Compound  Symmetry  Case  Functional  Remark  Result  experiment
PdTe  R-3m  -  DFT-LDA  -  electronic density of states near the Fermi level (within about 0.2 eV) 0.518 states/eV per atom; mean magnitude of the group velocity on the Fermi surface 7.711 10⁵ m/s  -
Ni  -  -  rSCAN  -  net spin moment 0.7 Bohr magnetons per atom  saturation moment per atom = 0.604 μB (fcc)
Sn2SeCTe5  P3m1  -  rVV10  -  formation energy 0.4 eV/atom  -
MgZn<sub>3</sub>O<sub>4</sub>  P3m1  uniaxial strain ∥ [0001]: -1%  PBE0@PBE  -  theoretical E<sub>g</sub> (direct) 3.755 eV  MgZn3O4 (alloy, P63mc): band gap = 3.83 eV (film, optical absorption)
SrCaSnZrO<sub>6</sub>  F-43m  -  MACE-MPA-0 (machine-learned potential)  -  formation energy -2.8 eV/atom  -
GaN  -  isolated sheet  MS2  -  EA 2.9 eV  -
Na<sub>3</sub>Ag<sub>3</sub>FeO<sub>4</sub>  P6<sub>3</sub>mc  -  r²SCAN  -  highest spin magnetic moment among all atomic sites 3.730 Bohr magnetons  -
Rb<sub>6</sub>ClBr<sub>5</sub>  C2/m  +0.5% isotropic strain within the (100) plane  MACE-MPA-0 (machine-learned potential)  -  strain-induced change in total energy 0.183 meV atom⁻¹; ⟨σ<sub>∥</sub>⟩ (tension positive) 0.162 GPa  -
Eu2ZrTiO6  P4/mmm  -  GGA-PBEsol  -  lattice parameter a 4.020 Å; cell parameter along the c axis 7.983 Å; calculated density 6.937 g/cc; mean nearest-neighbour (NN) spacing 2.123 Å  -
Ag<sub>2</sub>Ga<sub>2</sub>SeS<sub>3</sub>  P1  +2.4% isotropic strain within the (001) plane  r²SCAN  -  theoretical bandgap 0.0 eV  -
In<sub>2</sub>SbP  P-4m2  -  PET-OMAD-S (machine-learned potential)  -  elastic tensor component C<sub>44</sub> 29.72 GPa; Poisson's ratio ν<sub>H</sub> in the Hill approximation 0.301; empirical Vickers hardness estimate 3.541 GPa; longitudinal sound speed in the polycrystalline material 3.927 km/s; polycrystalline shear wave velocity 2.095 km/s; Debye temperature (elastic) 225.0 K  -
InGa<sub>2</sub>Al<sub>2</sub>As<sub>5</sub>  I-4m2  +1% isotropic strain within the (001) plane  PBE+D3(BJ)  -  effective mass of electrons 0.05 mₑ  -
LiSbHf<sub>2</sub>O<sub>6</sub>  I-42m  -  GGA-PBEsol  -  effective mass of electrons 0.48 mₑ  -
Hf<sub>3</sub>SnO<sub>8</sub>  I-42m  -  GGA-PBE  -  V/N 11 Å^3/atom  -
zinc-blende ZnS  F-43m  +0.8% uniaxial strain along [001]  PET-OMAD-S (machine-learned potential)  -  lowest zone-centre optic mode frequency (negative when imaginary) 276.5 cm⁻¹  -
Ru  Fm-3m  -  GGA-PBE  -  elastic tensor component C<sub>44</sub> 238.1 GPa; Poisson's ratio ν<sub>H</sub> in the Hill approximation 0.256; longitudinal sound speed in the polycrystalline material 6.750 km/s; polycrystalline shear wave velocity 3.867 km/s; Debye temperature (elastic) 531.0 K  Ru (P63/mmc): longitudinal speed of sound = 6.78 km/s (single crystal, 295 K), transverse speed of sound = 3.93 km/s (single crystal, 295 K); Ru (hcp, P63/mmc): Poisson's ratio = 0.25; Ru (hexagonal, P63/mmc): Debye temperature = 600 K (approximate)
CdSnO<sub>2</sub>  Pmm2  -  HSE06@PBE  doubtful: the step to a band edge, which was taken from another method's bands, may not hold here  theoretical bandgap 0.8 eV  -
SnMoTe<sub>4</sub>  -  isolated sheet  GGA-PBE  doubtful  work function 4.4 eV  -
PbCd<sub>5</sub>Se<sub>6</sub>  P3m1  -  HSE06+D3(BJ)  -  theoretical E<sub>g</sub> (direct) 1.650 eV  -
Fe<sub>6</sub>CoPt  Amm2  -  EAM (force field)  -  V/N 11 Å^3/atom  -
Zn<sub>4</sub>InScO<sub>7</sub>  P6<sub>3</sub>/mmc  +3% isotropic strain within the (0001) plane  GGA-PBE  -  strain-induced change in total energy 17.49 meV atom⁻¹; ⟨σ<sub>∥</sub>⟩ (tension positive) 7.043 GPa  -
Mo<sub>3</sub>Co<sub>2</sub>Ni  Cmmm  -  GGA-PBEsol  -  calculated density 10.22 g/cc; mean nearest-neighbour (NN) spacing 2.601 Å; lattice parameter a 3.699 Å; b 11.07 Å; cell parameter along the c axis 3.684 Å; average distance from the Mo site to its 14 nearest neighbors 2.763 Å  -
Ga<sub>2</sub>CS  R3m  uniaxial strain ∥ [0001]: +1%  MS2  -  hole eff. mass (directional harmonic avg.) 0.282 mₑ; strain-induced change in total energy 0.498 meV atom⁻¹; axial stress under uniaxial loading (tensile positive) 1.232 GPa  -
Fe<sub>2</sub>PdNi  P3m1  -  PET-OMat-S (machine-learned potential)  -  lowest zone-centre optic mode frequency (negative when imaginary) -70.81 cm⁻¹  -
cubic perovskite PbSnO<sub>3</sub>  -  -  CHGNet 0.3.0 (machine-learned potential)  -  polycrystalline shear modulus in the Voigt-Reuss-Hill approximation 55.52 GPa; Hill-averaged Young's modulus 146.7 GPa; elastic tensor component C<sub>11</sub> 229.4 GPa; elastic tensor component C<sub>12</sub> 90.06 GPa; elastic tensor component C<sub>44</sub> 47.66 GPa; Poisson's ratio ν<sub>H</sub> in the Hill approximation 0.321  -
fcc Li  -  -  optB88-vdW  -  electronic density of states near the Fermi level (within about 0.2 eV) 0.492 states/eV per atom; mean magnitude of the group velocity on the Fermi surface 7.952 10⁵ m/s; polycrystalline shear modulus in the Voigt-Reuss-Hill approximation 5.51 GPa; Hill-averaged Young's modulus 14.59 GPa; elastic tensor component C<sub>11</sub> 15.34 GPa; elastic tensor component C<sub>12</sub> 13.08 GPa  Li (bcc, Im-3m): Young's modulus = 11.5 GPa; Li (β (bcc, A2), Im-3m): shear modulus = 4.2 GPa
Pb2TiSnO6  P4mm  -  GGA-PBEsol  -  lowest zone-centre optic mode frequency (negative when imaginary) -90.96 cm⁻¹; relative permittivity ε<sub>r</sub> (electronic contribution, averaged over directions) 6.768  -
HfSiO<sub>4</sub>  Cmmm  -3% biaxial strain in (001), no Poisson relaxation  PET-OMAD-S (machine-learned potential)  -  strain-induced change in total energy 35.64 meV atom⁻¹; ⟨σ<sub>∥</sub>⟩ (tension positive) -20.33 GPa  -
PtGe<sub>3</sub>Se<sub>3</sub>Te  P4/mmm  uniaxial strain ∥ [110]: -1%  GGA-PBEsol  doubtful  electronic density of states near the Fermi level (within about 0.2 eV) 0.250 states/eV per atom  -
antifluorite Rb<sub>2</sub>S  Fm-3m  -  optB88-vdW  -  V/N 39 Å^3/atom  volume = 37.31 Å³/atom (diffraction)
CuAu-I ordered InGaAs2  P-4m2  -  SevenNet-l3i5 (machine-learned potential)  -  V/N 27 Å^3/atom  -
LiIn  Pm-3m  -  r²SCAN  doubtful  electronic density of states near the Fermi level (within about 0.2 eV) 0.281 states/eV per atom  -